Simulation summary

According to EAM (force field), Ag₇Pd₅ (100) (space group #12) (slab thickness = 12.9 Å) has a specific surface energy of 1.3 J/m^2.
At the r2SCAN+D3(BJ) level, BiTeO₃I (space group #14) shows a computed widest gap in the density of states around E_F of 2.737 eV and a computed gap between the highest occupied and lowest unoccupied levels of 2.737 eV.
At the HSE06 level, a Be atom occupying a Sn lattice site (BeSn) in Cr3Si-type SnMo₃ (sublattice concentration 1/8) shows a D(E) averaged from about 0.4 eV below to about 0.4 eV above E_F of 0.435 states/eV per atom.
According to B1WC, Zn₃HgCd₂Te₆ (space group #157) has a volume of 31 Å3/atom.
According to r2SCAN+SOC, the neutral Cu vacancy (VCu) (13-fold site) in Cu₃Hf₅ (space group #123) (calculated in a cell of 32 atoms) has a D(E) averaged from about 0.4 eV below to about 0.4 eV above E_F of 0.744 states/eV per atom.
According to PET-OMat-S (machine-learned potential), Ti3Ir2NiIn2Al (space group Amm2) has a volume of 16 Å3/atom.
At the r2SCAN level, a C atom occupying a N lattice site (CN) (site 2 of 4) in ordered Y₃Sc₀.₅Ga₀.₅N₄ (space group #166) (sublattice concentration 1/24) shows an energy of substitution of 4.2 eV.
At the HSE06 level, Nb₂TaAs (space group #82) (remark: doubtful: it includes the strain energy of another functional's geometry) shows a ΔH_f of -0.5 eV/atom.
According to HSE06, HfIn₂O₅ (space group #63) has a computed electronic band gap of 4.1 eV.
At the r2SCAN level, the (100) surface of RaBe2P2 (space group I4/mmm) (9.4 Å film) shows an ionization potential (IP) of 3.9 eV.
At the r2SCAN level, an I atom occupying a Se lattice site (ISe) (site 1 of 3) in ordered Mg₀.₄Cd₀.₆Se (space group #119) (sublattice concentration 1/25) shows a unit cell dimension a of 4.316 angstrom, a cell length c of 30.41 angstrom, a mean distance between the dopant and its 4 nearest neighbours of 3.026 angstrom and a relative change in volume per atom of 1.977 %.
According to PBEsol, an O atom occupying a N lattice site (ON) (next to 2 In and 4 Sc) in ordered Sc₀.₅In₀.₂₅Ga₀.₂₅N (space group #47) (sublattice concentration 1/16) has a computed gap between the highest occupied and lowest unoccupied levels of 0.000 eV.
According to LDA, Mg4Ag5Bi (space group P4/mmm) has a D(E) averaged from about 0.2 eV below to about 0.2 eV above E_F of 0.334 states/eV per atom.
At the r2SCAN+rVV10 level, Mg substituting for Mn in Y2MnPt3Si4 (space group P-4m2) (1 in 4) (remark: doubtful: it includes the strain energy of another functional's geometry) shows an energy of substitution of -2.4 eV.
At the LDA level, a Ge atom occupying a Sb lattice site (GeSb) (site 4 of 6) in a sheet of Sb₂SSeTe (sublattice concentration 1/18) (remark: doubtful: the cells may differ in a second way, such as a distortion that only some of them made, so their differences needn't come from the stated change) shows a vacuum work function of 5.6 eV.
Measurements on InPdU (P-62m) find an ordered moment of 1.5 μB (for U). At the r2SCAN+SOC level, InPdU (space group #189) shows a D(E) averaged from about 0.2 eV below to about 0.2 eV above E_F of 1.149 states/eV per atom, a largest local spin magnetic moment μ_spin of 2.361 μB and a magnitude of the largest atomic orbital magnetic moment of 1.265 μB.
According to AM05, PtNiTa₅Ti (space group #25) has a D(E) averaged from about 0.4 eV below to about 0.4 eV above E_F of 0.763 states/eV per atom and a mixing energy relative to TiTa₅Pt₂ and TiTa₅Ni₂ in the P4̄m2 structure of 2.122 meV atom⁻¹.
At the HSE06 level, a Hf atom occupying a Ta lattice site (HfTa) (next to 2 Nb, 2 Ta and 4 W) in W₅NbTa₂ (space group #10) (Hf doping level: 25%) shows a D(E) averaged from about 0.4 eV below to about 0.4 eV above E_F of 0.553 states/eV per atom.
At the HSE06+D3(BJ) level, ordered WSTe₀.₇₅Se₀.₂₅ (space group #8) shows a computed electronic band gap of 0.5 eV.
According to HISS, BiHf₄AsP₂ (112̄0) (space group #187) (slab thickness = 3.7 Å) has a vacuum work function of 4.6 eV.
At the r2SCAN level, a S atom occupying a Se lattice site (SSe) (site 1 of 2) in Sc₅SbSe₄ (space group #12) (sublattice concentration 1/12) shows a unit cell dimension a of 6.794 angstrom, a lattice parameter b of 19.57 angstrom, a cell length c of 3.908 angstrom, a mean distance between the dopant and its 6 nearest neighbours of 2.589 angstrom and a relative change in volume per atom of -0.713 %.
According to PBEsol, the neutral Ge vacancy (VGe) (site 4 of 8) in FeY₄Ge₈ (space group #25) (vs. pure elements, 26 atoms/cell) has an E_f of 1.9 eV.
According to r2SCAN, InMoO₄ (010) (space group #65) (slab thickness = 10.2 Å) has a specific surface energy of 0.8 J/m^2.
At the LDA level, Ag₃NiCo₄ (space group #65) shows a D(E) averaged from about 0.4 eV below to about 0.4 eV above E_F of 1.268 states/eV per atom, a degree of spin polarisation around E_F of -74.34 %, a largest local spin magnetic moment μ_spin of 1.662 μB, a magnetocrystalline anisotropy per atom (positive favours an easy axis over an easy plane) of -0.055 meV atom⁻¹, a magnetocrystalline anisotropy constant K (K > 0 for an easy axis) of -0.718 MJ/m³ and a M_orb for the most magnetic atomic species of 0.113 μB.
According to r2SCAN, Ge8Sn4SeSTe10 (space group Cm) (remark: doubtful) has a mixing energy relative to Ge₄Sn₂SeTe₅ and Ge₄Sn₂STe₅ in the P3m1 structure of -0.046 meV atom⁻¹.
At the r2SCAN level, a neutral Ir vacancy in TiIrAl3 (space group Pm-3m) (30-atom cell, from the pure elements) shows an E_f of 4.2 eV.
According to PBEsol+DMFT, an Au atom occupying a Ni lattice site (AuNi) in ZnNiPt₂ (space group #123) (sublattice concentration 1/8) has a highest long-lived on-site d-electron moment in the paramagnetic (PM) phase of 0.413 μB and a largest unscreened (instantaneous) d-shell local moment of 1.041 μB.
At the r2SCAN level, μ-Ni₇Nb₆ shows a D(E) averaged from about 0.4 eV below to about 0.4 eV above E_F of 1.070 states/eV per atom.
At the r2SCAN level, a Zn atom occupying a Pd lattice site (Zn_{Pd}) (next to 10 Pd and 2 V) in Pd₈V (space group #139) (sublattice concentration 1/24) shows a unit cell dimension a of 8.193 angstrom, a cell length c of 3.909 angstrom, a mean distance between the dopant and its 12 nearest neighbours of 2.721 angstrom and a relative change in volume per atom of -0.191 %.
According to PBEsol, PtPS (001) (space group #198) (slab thickness = 5.8 Å) has a D(E) averaged from about 0.2 eV below to about 0.2 eV above E_F of 0.380 states/eV per atom.
According to r2SCAN, PtMg₂Sr (001) (space group #63) (slab thickness = 16.2 Å) has a specific surface energy of 0.8 J/m^2.
According to r2SCAN+D3(BJ), the (100) surface of AgGaS2 (space group Pmn21) (7.8 Å film) has an ionization potential (IP) of 5.9 eV.